Task: estimate the an optimally tuned hybrid (PBE-based) result for Ag2S (space group Cmcm, orthorhombic).
Answer: optimally tuned short-range exact-exchange fraction 20.6 % and spread Ω of the Wannier function used in the optimal tuning 2.52 Å²

Q: What does r²SCAN+rVV10 give for a (10-2)-oriented surface of Zn3Al2Te6 (space group C2, monoclinic)?
A: The E_surf is 0.5 J m⁻².

Task: estimate the r²SCAN+rVV10 result for TbSCl (space group P21/c, monoclinic) (temperature: 300).
Answer: κph ∥ c (300 K, BTE, r2SCAN) 3.09 W/(m K)

Task: estimate the r2SCAN result for CaSiO3 (space group Pbca, orthorhombic).
Answer: G 51 GPa and tensile modulus 128 GPa

Task: estimate the r²SCAN+U result for Na2LiTiF6 (space group P21/c, monoclinic).
Answer: G 25 GPa and tensile modulus 65 GPa

Task: estimate the HSE06 result for SbSiTe3 (space group R-3, rhombohedral).
Answer: calculated lowest direct bandgap 1.33 eV, calculated E_gap with SO coupling 0.96 eV, ρ 5.07 g cm⁻³ and decomposition energy ΔEd (compound minus competing phases) -11 meV atom⁻¹
In the lab, it shows a band gap of 0.6 eV (powder, optical absorption edge).

Q: What does r2SCAN give for La3Pd2In3 (space group P-62m, hexagonal)?
A: The mean atomic volume is 27 Å³ per atom.

Q: What does r2SCAN give for Bi2O2(C4O4) (space group C2/m, monoclinic)?
A: The E_form is -0.9 eV atom⁻¹.